Simulation summary

Q: What does DFT (PBEsol) give for MnOsSi2 (P2_1, No. 4) (under 3 GPa pressure)?
A: The volume is 12.1 Å^3/atom.

Task: estimate the DFT (PBEsol) result for tetragonal dichromium boride.
Answer: volume 9.1 Å^3/atom
Experimentally, it has a volume of 9.67 Å³/atom (diffraction).

Q: What does DFT (PBEsol) give for calcium metatantalate (C2/m, No. 12)?
A: The volume is 13.7 Å^3/atom.
In the lab, CaTa2O6 (Pnma) shows a volume of 12.41 Å³/atom (diffraction).

Q: What does DFT (PBEsol) give for FeNi4In5 (P4/mmm, No. 123)?
A: The volume is 15.0 Å^3/atom.

Q: What does r2SCAN meta-GGA give for barium aluminosilicate (P-3, No. 147)?
A: The volume is 14.6 Å^3/atom.
Experiment gives BaAl2Si2O8 (P21/c) a volume of 14.35 Å³/atom (diffraction).

Q: What does EAM (force field) give for fcc gold (-1.2% uniaxial deformation along [110])?
A: The volume is 16.9 Å^3/atom.
When unstrained Au (Fm-3m) is measured, the volume is 16.88 Å³/atom (293 K, diffraction).

Task: estimate the DFT (PBEsol) result for Hg2Be3Se3Te2 (Cm, No. 8).
Answer: volume 23.2 Å^3/atom

Q: What does DFT-LDA give for C28H20F4N6 (P2_1/m, No. 11) (under 3 GPa pressure)?
A: The volume is 8.2 Å^3/atom.
When C28H20F4N6 (P21/m) at ambient pressure is measured, the volume is 10.41 Å³/atom (300 K, diffraction).

Task: estimate the r2SCAN meta-GGA result for SrMg3Ge8O20 (Pm, No. 6).
Answer: volume 10.5 Å^3/atom

Task: estimate the vdW-DF2 result for HfTaSe3Te (P3m1).
Answer: volume 28.3 Å^3/atom

Task: estimate the r2SCAN meta-GGA result for TiW2Mn (P4/nmm, No. 129) ((001) plane strained biaxially by +1.2%).
Answer: volume 14.8 Å^3/atom

Task: estimate the SG4 result for sodium hexafluorotantalate (P4_2/mcm, No. 132).
Answer: volume 14.5 Å^3/atom

Task: estimate the r2SCAN meta-GGA result for GeSc2Te4 (I-4m2).
Answer: volume 29.2 Å^3/atom

Task: estimate the r2SCAN meta-GGA result for Ta4Ru3Co (I4/mmm).
Answer: volume 15.5 Å^3/atom

Task: estimate the MACE-MPA-0 (machine-learned potential) result for CrMn2AlB4 (Pmmm).
Answer: volume 8.6 Å^3/atom

Q: What does r2SCAN meta-GGA give for NaIn2Br3 (C2/c, No. 15) (ordered C2 structure with 56% unlike-atom pairs)?
A: The volume is 32.8 Å^3/atom.

Q: What does DFT (PBEsol) give for CdHgSSe (R3m)?
A: The volume is 26.9 Å^3/atom.

Task: estimate the MACE-MPA-0 (machine-learned potential) result for BaPdRhGe2 (C2, No. 5).
Answer: volume 22.5 Å^3/atom

Task: estimate the PET-OMat-S (machine-learned potential) result for PdSn (P2_1/m, No. 11).
Answer: volume 19.5 Å^3/atom
Measurements on PdSn (Pnma) find a volume of 18.74 Å³/atom (diffraction).

Q: What does DFT-LDA give for NaGaW2O8 (P-3m1, No. 164)?
A: The volume is 13.8 Å^3/atom.

Q: What does MS-B86bl give for CoIrNiAl (Pmmm, No. 47)?
A: The volume is 12.3 Å^3/atom.

Q: What does SevenNet-l3i5 (machine-learned potential) give for LiZn2AlSe4 (I-4, No. 82)?
A: The volume is 23.4 Å^3/atom.

Q: What does r²SCAN+SOC give for Ta4Ru2NiAl9 (P4mm, No. 99)?
A: The volume is 15.1 Å^3/atom.

Task: estimate the SevenNet-l3i5 (machine-learned potential) result for Mg3HgSe4 (Pmm2, No. 25).
Answer: volume 28.0 Å^3/atom

Q: What does DFT (PBEsol) give for MgMn4Ga3 (R-3m, No. 166)?
A: The volume is 13.1 Å^3/atom.

Task: estimate the BLYP result for copper(I) cyanide (P6mm, No. 183) ((11-20) plane strained biaxially by -1.2%) (remark: doubtful: it relaxed to a cell whose proportions differ from the given one's by over 8%).
Answer: volume 19.3 Å^3/atom

Q: What does HSE03 give for Ti2ZrRuN4 (P-6m2, No. 187)?
A: The volume is 10.3 Å^3/atom.

Q: What does HISS give for In2Al3AsBi4 (R3m, No. 160)?
A: The volume is 31.9 Å^3/atom.

Task: estimate the DFT (PBEsol) result for BaPbAl4Se4Te4 (C222, No. 21).
Answer: volume 30.0 Å^3/atom

Q: What does WC give for Zr4AlSiC2 (P-6m2, No. 187)?
A: The volume is 16.4 Å^3/atom.

Q: What does PET-OMat-S (machine-learned potential) give for Sc4CSeS2 (P-1)?
A: The volume is 17.3 Å^3/atom.

Q: What does DFT (PBEsol) give for Ag3PSe4 (Pmn21) (+3% biaxial strain in the (001) plane)?
A: The volume is 24.1 Å^3/atom.